Simulation summary

| crystal | symmetry | functional | remark | average volume per atom [A^3/atom] | experiment |
|---|---|---|---|---|---|
| tetragonal BiOI | P4/nmm | LAK | - | 27 | volume 24.16 Å³/atom (diffraction) |
| scheelite WSrO₄ | I4₁/a | vdW-DF2 | - | 16 | - |
| tetragonal CeB₄ | P4/mbm | BEEF-vdW | - | 11 | volume 10.64 Å³/atom (diffraction) |
| CoBr2 | P-3m1 | r2SCAN+D3 | D3 may have made this false | 24 | - |
| bcc Rb | - | optB86b-vdW | - | 85 | volume 88.70 Å³/atom (90 K, diffraction) |
| hexagonal MnPtGa | P63/mmc | SCAN | - | 15 | volume 15.08 Å³/atom (diffraction) |
| demicheleite-(Cl) (BiSCl) | - | revTPSS | - | 27 | volume 25.33 Å³/atom (diffraction) |
| Pr2Te4O11 | C2/c | optB88-vdW | - | 16 | volume 15.30 Å³/atom (diffraction) |
| perovskite ZnKF₃ | - | SCAN | - | 13 | volume 13.29 Å³/atom (diffraction) |
| orthorhombic NaBF₄ | - | PBE | - | 13 | volume 12.11 Å³/atom (diffraction) |
| tetragonal Ga₃Nb₅ | I4/mcm | MACE-MPA-0 (a learned potential that was trained on PBE), at its own relaxed structure and not DFT's | - | 17 | volume 16.78 Å³/atom (diffraction) |
| HgIn2S4 | Fd-3m | optB88-vdW | - | 24 | volume 22.57 Å³/atom (diffraction) |
| orthorhombic perovskite NbAgO₃ | Pbcm | HSEsol | - | 12 | volume 12.15 Å³/atom (292 K, diffraction) |
| orthorhombic BaH₂ | Pnma | PBE | - | 19 | volume 18.54 Å³/atom (diffraction) |
| Dy4GaSbS9 | Aea2 | vdW-DF-cx | - | 21 | volume 21.73 Å³/atom (293 K, diffraction) |
| alpha-BeH₂ | Ibam | PBE | - | 8 | volume 8.09 Å³/atom (diffraction) |
| monoclinic K₄GeP₄S₁₂ | C2/c | PBE+D3 | - | 25 | volume 25.91 Å³/atom (293 K, diffraction) |
| tetragonal RuO₂ | P4₂/mnm | revPBE | - | 11 | volume 10.46 Å³/atom (diffraction) |
| alpha-Ta2C | P-3m1 | HSE06 | - | 14 | volume 13.77 Å³/atom (293 K, diffraction) |
| zircon-type VYbO₄ | - | LDA | - | 12 | volume 12.87 Å³/atom (diffraction) |
| C1b NiMnSb | - | vdW-DF-cx | - | 17 | volume 17.29 Å³/atom (diffraction) |
| γ′-Fe₄N | - | rev-vdW-DF2 | - | 11 | Fe4N (P-43m): volume 10.89 Å³/atom (diffraction) |
| MgO | - | LDA | - | 9 | volume 9.33 Å³/atom (298 K, diffraction) |
| monoclinic CdBi₂S₄ | C2/m | LAK | - | 27 | - |